GGA-PBEsol predicts that Ru2HfVN4 [R3m] has a density of 10.16 g/cm³, a mean distance to the nearest neighbour of 2.046 Å, a lattice constant a of 3.149 Å, a lattice constant c of 27.84 Å and a mean distance from the Ru site to its 6 nearest neighbours of 2.172 Å.
r²SCAN gives Hf3Zr3CoBi2 [P-62m] (-1% biaxial strain in the (0001) plane) a volume of 21 Å³/atom.
GGA-PBE gives ordered BaFe2P1.5Sb0.5 [Amm2] a lattice constant a of 5.549 Å, a lattice constant b of 5.535 Å and a lattice constant c of 12.65 Å.
LDA gives Ag2GeS3 [Cmc21] a computed smallest direct gap of 0.712 eV. When Ag2GeS3 (Cmc21) is measured, the smallest direct gap is 2.13 eV (powder, UV-vis diffuse reflectance).
GLLB-SC gives CO2 [P42/mnm] (at 4 GPa) a computed smallest direct gap of 10.83 eV.
r²SCAN predicts that Mn2P2O7 [P21/c] has a hole mass (harmonic mean over directions) of 1.645 m_e and a largest spin moment on one atom of 4.588 μB.
DSH predicts that Sr5Bi2OS [P4/mmm] has a computed band gap of 1.5 eV.
r2SCAN+rVV10 gives ordered Tl2S0.5Se0.5 [C2/m] (-1.6% biaxial strain in the (010) plane) a volume of 30 Å³/atom.
GGA-PBEsol predicts that Ca4BiS2Cl [I4/mmm] has an elastic Debye temperature of 311.1 K.
GGA-PBEsol predicts that U2NiHgSn2 [P-6m2] has a net magnetic moment of 0.8 μB/atom.
mBEEF predicts that ScTa2Ga4 [I4/mmm] (+1.5% biaxial strain in the (001) plane, other dimensions held) has a density of states within about 0.2 eV of the Fermi level of 0.384 states/eV per atom.
GGA-PBEsol gives BaInAlF6 [P312] a formation energy of -3.1 eV/atom.
SevenNet-0 (machine-learned potential) gives B2Al10AsP7Sb4 [Cm] a formation energy of -0.2 eV/atom.
r2SCAN+rVV10 gives TaMnSe5 [P21/m] (remark: not the ground state) a net magnetic moment of 0.5 μB/atom.
r²SCAN predicts that Mn3Pd4In [I4/mmm] (at 8 GPa) (remark: not the ground state; doubtful: it relaxed to a cell whose proportions differ from the given one's by over 8%) has a net magnetic moment of 1.7 μB/atom.
GGA-PBEsol predicts that KHBr2 [R-3m] has a bulk modulus of 10 GPa.